- AgInSn [F-43m]: r2SCAN meta-GGA elastic constant C44 14.90 GPa, Poisson's ratio from the Hill-averaged bulk and shear moduli 0.400, polycrystalline longitudinal elastic wave velocity vl 3.231 km/s, transverse elastic wave velocity in the polycrystal 1.320 km/s, Debye temperature ΘD from the average sound velocity 152.8 K
- VPtSe4 [C2/m]: N12 (remark: doubtful: it includes the strain energy of another functional's geometry) heat of formation -0.4 eV atom⁻¹
- ScAs [P63/mmc], on the lattice of ScSb: r2SCAN meta-GGA elastic constant C33 121.4 GPa, elastic constant C44 29.87 GPa, Poisson's ratio from the Hill-averaged bulk and shear moduli 0.118, polycrystalline longitudinal elastic wave velocity vl 4.622 km/s, transverse elastic wave velocity in the polycrystal 3.041 km/s, Debye temperature ΘD from the average sound velocity 334.2 K
- K2NiF4-type SRO214, pressurized to 5 GPa: CHGNet 0.3.0 (machine-learned potential) V/N 14 Å3/atom; vs lab value: Sr2RuO4 (I4/mmm) at ambient pressure: volume = 13.64 Å³/atom (diffraction)
- C6H4F8N2O6 [P-1], pressurized to 0.5 GPa: rVV10 (remark: doubtful) conduction-band effective mass 7.04 m0
- Mg4CdSnS6 [P2/m], using the Mg4CdZnS6 cell parameters: BLYP directionally averaged hole effective mass (harmonic mean) 0.587 m0
- GeSi4C4Sn [Cm]: PET-MAD-S 1.6 (machine-learned potential) V/N 13 Å3/atom
- Hg6S4SeTe [P3m1], -3% uniaxial strain along [11-20]: PET-OMat-S (machine-learned potential) V/N 29 Å3/atom